Computed values

## tetragonal Ba2HfS2Se2 (#139), -1.2% isotropic strain within the (001) plane
PBEsol results
atomic volume: 27.3 Å^3/atom

## CsCl2 (C2/m)
HSE06 results
atomic volume: 42.8 Å^3/atom

## tetragonal BeS5Zn4 (#119), +2.4% isotropic strain within the (001) plane
HISS results
atomic volume: 18.8 Å^3/atom

## Pd4Mg3In5 (P-43m)
PET-OMat-S (machine-learned potential) results
atomic volume: 22.0 Å^3/atom

## FeNbSb half-Heusler
MS-B86bl results
atomic volume: 17.2 Å^3/atom

## monoclinic SeTeW (#12)
optB88-vdW results
atomic volume: 24.4 Å^3/atom

## tetragonal B4Ga3P7 (#119), -3% isotropic strain within the (100) plane
r²SCAN+D4 results
atomic volume: 14.2 Å^3/atom

## tetragonal CuIrNi (#107), at 7.5 gigapascals
r²SCAN+SOC results
atomic volume: 11.8 Å^3/atom

## Hf3TaS6Te2 (C2/m)
rVV10 results
atomic volume: 24.4 Å^3/atom

## RbK3Zn2Se4 (Cm)
LDA results
atomic volume: 28.0 Å^3/atom

## orthorhombic AgGaZr (#38)
r2SCAN results
atomic volume: 18.3 Å^3/atom

## rhombohedral Sr4Te3 (#166), +1% [11-20] uniaxial strain
HSE06 results
atomic volume: 41.4 Å^3/atom

## monoclinic Ba4Pd3PtTe4 (#5)
PBEsol results
atomic volume: 28.3 Å^3/atom

## orthorhombic MoPt2 (#71)
AM05 results
atomic volume: 14.7 Å^3/atom
measured: volume 14.77 Å³/atom (diffraction)

## CrRh (P4/mmm)
LDA results
atomic volume: 12.2 Å^3/atom

## monoclinic O4TiZr (#7)
PBEsol results
atomic volume: 10.8 Å^3/atom

## TaMo3 (P4/mmm)
PET-OMAD-S (machine-learned potential) results
atomic volume: 15.8 Å^3/atom

## cubic MoTi2Zn (#225)
PET-OMat-S (machine-learned potential) results
atomic volume: 15.7 Å^3/atom

## hexagonal InPd2Sr (#194), +0.5% [11-20] uniaxial strain
PBEsol results
atomic volume: 23.0 Å^3/atom

## tetragonal Ba2Ge2MgZn (#115)
SG4 results
atomic volume: 26.3 Å^3/atom

## hexagonal Ba2IN (#194), at 0.5 gigapascals
rev-vdW-DF2 results
atomic volume: 32.1 Å^3/atom

## orthorhombic CoNi (#70)
PET-OMat-S (machine-learned potential) results
atomic volume: 10.8 Å^3/atom

## CaO2 (Cmcm), -3% biaxial strain in the (001) plane
r2SCAN results
atomic volume: 13.4 Å^3/atom

## beta-SiZr (#63)
LDA results
atomic volume: 16.9 Å^3/atom
measured: volume 17.49 Å³/atom (diffraction)